First-principles data

At the GGA-PBEsol level, Ga₂SSe₂ (Imm2) (remark: without LO-TO splitting) shows a highest optical phonon frequency at Γ of 376 cm-1.

At the RPA@r²SCAN level, CaMgH₂N₂ (Pnnm) shows a formation energy per atom of -0.65 eV per atom.

At the GGA-PBEsol level, Al₂BPAs₂ (P3m1) (remark: without LO-TO splitting) shows a highest optical phonon frequency at Γ of 645 cm-1.

According to PET-OMat-S (machine-learned potential), Cr2WRh9 (P-3m1) has a C44 of 132.4 GPa, a Poisson's ratio from the Hill-averaged bulk and shear moduli of 0.223, an aggregate compressional wave velocity VP of 5.872 km/s, a speed of sound (shear waves, polycrystal) of 3.507 km/s and an elastic-constant Debye temperature TD of 480.6 K.

According to rVV10, V₂O₂IBr₃ (P1) has a formation energy per atom of -1.62 eV per atom.

According to HSE, Sn₂Pb₂CGe₃ (Pmm2) has an electronic DOS in a window of about ±0.2 eV centered on the Fermi energy of 0.118 states/eV per atom.

According to GGA-PBEsol, CsLiCdSe2 (I-4m2) has an effective mass of electrons of 0.18 mₑ.

At the GGA-PBEsol level, Cs₃TaSeTe₃ (R3m) (remark: without LO-TO splitting) shows a highest optical phonon frequency at Γ of 283 cm-1.

At the PET-MAD-S 1.6+D3(BJ) (machine-learned potential) level, SrN₃F (P2₁/m) shows a lowest optical phonon frequency at Γ (imaginary shown as negative) of 75.73 cm-1.

At the SevenNet-l3i5+D3(BJ) (machine-learned potential) level, HfP2O6F2 (P-3m1) (remark: without LO-TO splitting) shows a highest optical phonon frequency at Γ of 1123 cm-1.

At the LDA level, Mg₆IrRh₂Cu₃ (C2/m) (under 6 GPa pressure) shows an electronic DOS in a window of about ±0.4 eV centered on the Fermi energy of 0.324 states/eV per atom.

According to HISS, Sr₃ZnGe₃Si₂ (P6̄2m) has a theoretical E_gap of 0.00 eV.

At the HSE level, HfNb2Mo3 (Cmmm) (on the lattice of TaNb2Mo3) shows a theoretical E_gap of 0.00 eV.

At the HISS level, Ag₂FeBr₄ (Cmmm) shows a maximum local spin moment of 3.755 μB.

According to r²SCAN, IrRu₇ (Fm3̄m) has a cell volume per atom of 13.6 Å³ per atom.

According to GGA-PBEsol, α-PbO2-type GeO2 (Pbcn) (+3.6% shear strain between [001] and [010]) (remark: without LO-TO splitting) has a highest optical phonon frequency at Γ of 788 cm-1. When unstrained GeO2 (rutile-type, P42/mnm) is measured, the highest zone-centre phonon is 873 cm⁻¹ (300 K, micro-Raman spectroscopy).